Simulation summary

- RuFe2Pt (No. 123): AM05 magnetic moment per atom 0.00 μ_B/atom
- CrVAs2 (No. 164): GGA-PBEsol magnetic moment per atom 0.78 μ_B/atom
- titanium dichloride (TiCl2) (No. 164): optB88-vdW (remark: doubtful) magnetic moment per atom 0.07 μ_B/atom
- HfVS4, free-standing 2D crystal, +1.6% in-plane uniaxial strain perpendicular to the shortest lattice vector: GGA-PBE magnetic moment per atom 0.17 μ_B/atom
- Sm2NiAlO6 (No. 123), 4.5 GPa: GGA-PBE magnetic moment per atom 1.04 μ_B/atom
- MnFe2Ni3 (No. 123), +1.6% biaxial (001) strain at constant perpendicular cell length: DFT-LDA magnetic moment per atom 0.96 μ_B/atom
- 1T-chromium ditelluride (No. 164): DFT-LDA magnetic moment per atom 0.78 μ_B/atom; vs observed: saturation moment per atom 0.5667 μB
- ferrous chloride (FeCl2) (No. 12), ε_[010] = +0.5%, uniaxial: GGA-PBEsol (remark: not the ground state) magnetic moment per atom 0.00 μ_B/atom; vs observed: unstrained FeCl2 (R-3m): saturation moment per atom 1.467 μB (single crystal, in a saturating field, 4.2 K, saturation magnetisation above the metamagnetic transition)
- TiCrN2 (No. 187), 4 GPa: DFT-LDA magnetic moment per atom 0.15 μ_B/atom
- Mn3FePd3Ni (No. 44), ε_[100] = +1.5%, uniaxial: r²SCAN (remark: not the ground state) magnetic moment per atom 2.15 μ_B/atom
- CoNi6Cu (No. 123): GGA-PBEsol magnetic moment per atom 0.67 μ_B/atom
- spinel mercury chromium sulfide, +1.5% [001] uniaxial strain, lateral dimensions fixed: GGA-PBE magnetic moment per atom 0.86 μ_B/atom; vs observed: unstrained HgCr2S4 (Fd-3m): saturation moment per atom 0.8571 μB (2 K, SQUID magnetometry)
- FeCo3PtNi3 (No. 25), ε_[010] = -2.4%, uniaxial: GGA-PBEsol magnetic moment per atom 1.25 μ_B/atom
- Sr3VMnO8 (R3m), +2% biaxial strain in the (0001) plane: GGA-PBEsol magnetic moment per atom 0.15 μ_B/atom
- double perovskite La2CrFeO6 (No. 148): HSE magnetic moment per atom 0.20 μ_B/atom
- monoclinic copper(II) fluoride: r²SCAN (remark: not the ground state) magnetic moment per atom 0.33 μ_B/atom